Computed values

[optPBE-vdW] RbCdSbBr5Cl (P1, No. 1) (remark: doubtful: it relaxed to a cell whose proportions differ from the given one's by over 8%): enthalpy of formation = -1.27 eV atom⁻¹
[r2SCAN] La8CuSn2 (P-1), (010) surface, 6.4 Å film: work function Φ = 3.23 eV
[BEEF-vdW] Fe4NiAl5 (P4/mmm), (110) surface, 4.0 Å film: work function Φ = 4.61 eV
[PBEsol+DMFT] MgPt6Pd (Fm-3m): highest long-lived on-site d-electron moment in the paramagnetic (PM) phase = 0.033 Bohr magnetons, maximum equal-time d-shell moment = 0.761 Bohr magnetons
[HSE06] Cu3Sn (P63/mmc, No. 194), (11-20) surface plane, film thickness 8.2 Å: calculated electronic band gap = 0.00 eV [experiment: bulk Cu3Sn (Cmcm): band gap 0 eV (metallic, no gap)]
[LDA] Nb2Fe (I4/mcm), Mn substituting for Fe, 1 in 8 (remark: doubtful: it includes the strain energy of another functional's geometry): substitution energy E_sub = 0.52 eV
[HSE12] MnPd2O6 (P-31m, No. 162), 2D form, layer count 1: electron affinity = 5.92 eV
[PBEsol+SOC] Ta2WMn (P4/mmm, No. 123), (110) surface plane, film thickness 4.4 Å: total magnetic moment per atom = 0.35 μ_B/atom
[PBEsol] YIn7 (Fm-3m): DOS within ~0.4 eV of EF = 0.475 states/eV per atom
[optPBE-vdW] α-WP2: DOS within ~0.4 eV of EF = 0.330 states/eV per atom
[PBEsol] Cs2Pb2STe2 (C2/m), neutral Pb-on-S antisite, 28-atom cell: net spin magnetic moment per cell = 2 Bohr magnetons, max. atomic spin moment ms = 0.646 Bohr magnetons
[SOGGA] ScGeTe4 (Cmc21, No. 36), 2D form, layer count 1 (remark: doubtful: it includes the strain energy of another functional's geometry): enthalpy of formation = -0.44 eV atom⁻¹
[r2SCAN] RuIr (Pmma, No. 51), (001) surface plane, film thickness 4.7 Å: mean nearest-neighbour distance = 2.616 angstrom, film thickness (nucleus to nucleus) = 2.812 angstrom, shortest interatomic contact = 2.616 angstrom
[vdW-DF3-opt2] Nb4Fe2NiPtSn4 (I-4, No. 82): calculated electronic band gap = 0.49 eV
[r2SCAN] Ba3Bi4O12 (Im-3, No. 204), neutral native bismuth interstitial (Bi_i), 38-atom supercell, referenced to the pure elements (remark: doubtful): E_f = -2.81 eV
[PBEsol+D3(BJ)] La3SbO3 (C2/m, No. 12), germanium substitutional on antimony (Ge_Sb), doped with 25% germanium: calculated HOMO-LUMO energy gap ΔEHL = 0.000 eV
[PBEsol] AuIn2 (Fm-3m, No. 225): DOS within ~0.2 eV of EF = 0.347 states/eV per atom, Fermi-surface average of vF = 11.40 10⁵ m/s
[r2SCAN] TiB2 (P-3m1, No. 164), zirconium substitutional on titanium (Zr_Ti), substituted fraction x = 1/18: cell parameter a = 3.034 angstrom, unit-cell parameter c = 3.245 angstrom, avg. dopant–NN distance (12 neighbors) = 2.427 angstrom, volumetric strain based on volume per atom = 1.307 %
[PBEsol] CdSiAs2 (P-4m2, No. 115), neutral vacant cadmium site (Va_Cd), 32 atoms/cell: DOS within ~0.4 eV of EF = 0.266 states/eV per atom
[HSE06] La4Sc, (110) slab, approximately 8 Å thick, {100} in cubic notation: DOS within ~0.2 eV of EF = 1.404 states/eV per atom
[optB88-vdW] La2BiTe (R-3m, No. 166) (remark: doubtful: it includes the strain energy of another functional's geometry): enthalpy of formation = -1.37 eV atom⁻¹
[PBEsol] thortveitite-type Ca2As2O7, germanium substitutional on arsenic (Ge_As), substituted fraction x = 1/6: net spin magnetic moment per cell = 1 Bohr magnetons, max. atomic spin moment ms = 0.388 Bohr magnetons
[PET-OMAD-S (machine-learned potential)] CaMgAu2 (P4/mmm, No. 123) (remark: without LO-TO splitting): ω_max(Γ) = 239 cm⁻¹
[vdW-DF] Ti3AuH3 (Pm-3n, No. 223), neutral interstitial carbon (C_i), 28-atom supercell, referenced to the pure elements (remark: doubtful: it includes the strain energy of another functional's geometry): E_f = 2.21 eV
[PBEsol] AlVO4 (Pnc2, No. 30), nitrogen substitutional on oxygen (N_O) (next to 2 Al and 1 V), substituted fraction x = 1/16: calculated largest gap near EF = 0.789 eV, calculated HOMO-LUMO energy gap ΔEHL = 0.789 eV
[LDA] Ti6N5 (C2/m), neutral N interstitial, 33-atom cell: DOS within ~0.4 eV of EF = 0.420 states/eV per atom
[PBEsol] AgIn6Bi (P4/mmm, No. 123): DOS within ~0.4 eV of EF = 0.414 states/eV per atom
[GAM] SnGe3C2 (P3m1, No. 156) (remark: doubtful: it includes the strain energy of another functional's geometry): enthalpy of formation = 0.78 eV atom⁻¹
[r2SCAN+D3(BJ)-ATM] tungsten diarsenide (C2/m, monoclinic), bromine replacing arsenic (6-fold site), 1/24 substitution: substitution energy E_sub = 2.11 eV
[r2SCAN] Pd8In2Bi (P4/mmm, No. 123), neutral bismuth on the palladium site (Bi_Pd) (site 1 of 3), 33 atoms/cell: average outward relaxation of the first-neighbor shell around the defect = 0.079 angstrom, greatest distance moved by any host atom = 0.262 angstrom
[r2SCAN] SrMg5In6 (Cmmm), (010) surface, 14.2 Å film: mean nearest-neighbour distance = 3.134 angstrom, film thickness (nucleus to nucleus) = 12.11 angstrom, shortest interatomic contact = 3.059 angstrom
[WC] TiV2NbO8 (Pm, No. 6), sulfur substitutional on oxygen (S_O) (site 4 of 8), substituted fraction x = 1/16: DOS within ~0.4 eV of EF = 0.295 states/eV per atom, spin polarization near EF = 42.19 %, net spin magnetic moment per cell = 4.786 Bohr magnetons, max. atomic spin moment ms = 1.351 Bohr magnetons